First-principles data

BaAu$_{2}$GaGe [I$\bar{4}$m2, tetragonal], -2.25% (110) biaxial strain by rev-vdW-DF2 -> electronic density of states near the Fermi level (within about 0.2 eV) 0.462 states/eV per atom, energy relative to the unstrained structure 4.735 meV/atom, mean in-plane normal stress in the tension-positive convention -1.449 GPa
Ru$_{2}$Cu$_{2}$Co [Immm, orthorhombic], same cell size and shape as Ru$_{2}$Rh$_{2}$Co by HSE06 -> computed bandgap 0.00 eV
Hf$_{2}$Mo$_{3}$Pt [R$\bar{3}$m, rhombohedral] by r²SCAN -> atomic volume 17.6 Å3/atom
SnSi$_{3}$ [Imm2, orthorhombic], +1.6% [001] uniaxial strain by GFN1-xTB (tight binding) (remark: without LO-TO splitting) -> maximum zone-center phonon frequency (no LO-TO splitting) 453 cm^-1
Al2BP2As [I-4m2] by PBEsol -> electron band mass 0.31 m_0
WNbAl10 [P312] by WC -> ΔE$_{f}$ -0.19 eV/atom
RbLi2BN2 [I4/mmm] by PBEsol -> ΔE$_{f}$ -0.74 eV/atom
MgZn$_{3}$S$_{2}$Te$_{2}$ [R3m, rhombohedral] by PBEsol -> electron band mass 0.13 m_0
Y$_{2}$Co$_{2}$Cu [Immm, orthorhombic], same cell size and shape as Y$_{2}$Ir$_{2}$Cu by v2-sregTM -> computed bandgap 0.00 eV
Pb$_{2}$AlTaO$_{6}$ [R$\bar{3}$, rhombohedral] by PBEsol -> ΔE$_{f}$ -2.28 eV/atom
MnP-type WP [Pnma], +2% biaxial strain in the (010) plane by HSE06 -> frequency of the lowest Γ-point optical mode (negative values denote imaginary frequencies) 117.1 cm^-1
OsPdP [F$\bar{4}$3m, cubic] by HSE06 -> electronic density of states near the Fermi level (within about 0.2 eV) 0.288 states/eV per atom, mean magnitude of the group velocity on the Fermi surface 10.26 10⁵ m/s, modulus of rigidity (Hill average) 110.2 GPa, Young's modulus E in the Hill approximation 290.2 GPa, stiffness matrix element C11 532.7 GPa, stiffness matrix element C12 129.9 GPa
WTiMo2Te8 [Pmm2] by LDA (remark: doubtful: it includes the strain energy of another functional's geometry) -> ΔE$_{f}$ -0.28 eV/atom
KBrF$_{2}$ [P6$_{3}$/mmc, hexagonal], same cell size and shape as RbBrF$_{2}$ by r²SCAN -> ⟨d$_{NN}$⟩ 2.197 Å, average nearest-neighbor distance at the 6-coordinate K site 2.826 Å
Zr$_{2}$CSb [P6$_{3}$/mmc, hexagonal] by OFR2 -> atomic volume 17.7 Å3/atom
CdTe, +1.6% [110] uniaxial strain by PBEsol+D3 -> energy relative to the unstrained structure 0.899 meV/atom, stress along the uniaxial loading direction (positive for tension) 0.537 GPa
FeAl [Imma], at 6 GPa by HSE06 (remark: doubtful: the cells may differ in a second way, such as a distortion that only some of them made, so their differences needn't come from the stated change) -> electronic density of states near the Fermi level (within about 0.2 eV) 0.269 states/eV per atom, spin polarisation in the vicinity of the Fermi level -31.42 %, max. atomic spin moment m$_{s}$ 2.605 μB; vs measured: FeAl (Pm-3m) at ambient pressure: ordered moment 0 μB (for Fe)
K2PdS2 [Cmc21] by HSE06 -> electron band mass 0.73 m_0
K4AgCl5 [R-3m] by r²SCAN+D3(BJ)-ATM -> harmonic average of the effective mass of holes over crystal directions 2.452 m_0
AlInS$_{2}$ [R$\bar{3}$m, rhombohedral] by LDA -> computed bandgap 0.00 eV
Ta$_{3}$Mo$_{2}$Rh [P4/mmm, tetragonal] by PBEsol -> ρλ perpendicular to the c-axis 10.80 10⁻¹⁶ Ω m², (ρλ)_c 17.95 10⁻¹⁶ Ω m², Poisson's ratio from the Hill-averaged bulk and shear moduli 0.357, polycrystalline longitudinal elastic wave velocity v$_{l}$ 4.954 km/s, isotropic aggregate V$_{S}$ 2.336 km/s, Debye temperature Θ$_{D}$ from the average sound velocity 309.8 K
TiMo$_{3}$N$_{4}$ [P$\bar{6}$m2, hexagonal] by PET-OMAD-S (machine-learned potential) -> stiffness matrix element C44 213.7 GPa, Poisson's ratio from the Hill-averaged bulk and shear moduli 0.235, polycrystalline longitudinal elastic wave velocity v$_{l}$ 8.383 km/s, isotropic aggregate V$_{S}$ 4.934 km/s, Debye temperature Θ$_{D}$ from the average sound velocity 763.3 K
Ta$_{2}$W$_{2}$CN$_{3}$ [Pm, monoclinic] by HSE06 -> computed bandgap 0.00 eV
CuGeSbTe [R3m] by PBEsol -> atomic volume 26.7 Å3/atom